Calculations on a neutral Pb vacancy in rock-salt PbSe (Fm-3m) (32-atom cell, Se-rich) with r2SCAN meta-GGA (remark: doubtful: it includes the strain energy of another functional's geometry) yield a defect formation energy of 1.27 eV.
With DFT-LDA, we obtain for the (110) surface of AlSb (Cmcm) (8.4 Å film) (remark: doubtful: it includes the strain energy of another functional's geometry) a surface energy of 0.55 J/m².
Calculations on a (11-20) slab of Ga2AlNP2 (#156) (5.5 Å thick film) with PBE+D3(BJ) yield an electron affinity of 4.68 eV.
With GGA-PBEsol, we obtain for a neutral Sb vacancy in In4PAs2Sb (Pmm2) (32-atom cell) a largest spin moment on one atom of 0.071 μB.
With SevenNet-0 (machine-learned potential), we obtain for a (100) slab of ordered Mg0.25Zn0.75S (#31) (7.7 Å thick film) a surface energy of 0.46 J/m².
With r2SCAN meta-GGA, we obtain for a (10-10) slab of Sn3STe2 (#164) (3.7 Å thick film) (remark: doubtful: it includes the strain energy of another functional's geometry) a surface energy of 0.46 J/m².
With GGA-PBEsol, we obtain for PdNi2 (#15) a density of states within about 0.2 eV of the Fermi level of 1.620 states/eV per atom, a spin polarisation near the Fermi level of -79.33 % and a largest spin moment on one atom of 0.724 μB.
Calculations on NbNiAl2 (#119) with GGA-PBE yield a density of states within about 0.2 eV of the Fermi level of 0.869 states/eV per atom, a mean Fermi velocity of 2.859 10⁵ m/s, a shear modulus (Hill average) of 47.06 GPa, a Young's modulus (Hill average) of 127.0 GPa, an elastic constant C11 of 181.2 GPa and an elastic constant C12 of 147.1 GPa.
With GGA-PBE, we obtain for neutral antisite Nb on the Ti sublattice (Nb_{Ti}) in TiNbCo4 (#216) (24-site supercell) a density of states within about 0.4 eV of the Fermi level of 1.524 states/eV per atom, a spin polarisation near the Fermi level of -9.91 % and a largest spin moment on one atom of 0.389 μB.
With GGA-PBE, we obtain for ordered PdSe1.25S0.75 (#146) an energy of formation of -0.22 eV per atom.
Calculations on LaPd2Sb2 (#129) with AM05 yield a density of states within about 0.4 eV of the Fermi level of 0.406 states/eV per atom.
Calculations on a neutral Ge vacancy (site 4 of 4) in Sn2Ge7Si7 (C2) (32-atom cell) with GGA-PBE yield a theoretical gap between filled and empty levels of 0.000 eV.
With r2SCAN+rVV10, we obtain for TaVMo2O11 (#160) (remark: doubtful: it includes the strain energy of another functional's geometry) an energy of formation of -2.40 eV per atom.
With SevenNet-l3i5 (machine-learned potential), we obtain for Co3B (#62) a volume of 9.4 Å³ per atom. In the lab, it shows a volume of 9.54 Å³/atom (diffraction).
With GGA-PBE, we obtain for a Ga-for-Si substitution (Ga_{Si}) (site 1 of 4) in SiO2 (#1) (1 in every 8 substituted) a net spin moment of the cell of 1 μB and a largest spin moment on one atom of 0.270 μB.
Calculations on Cl substituting for B in MgBC (P-6m2) (25% Cl) with revTPSS (remark: doubtful: the average over energy may be far from the value at the Fermi level itself, and can even change the other way) yield a density of states within about 0.4 eV of the Fermi level of 0.005 states/eV per atom.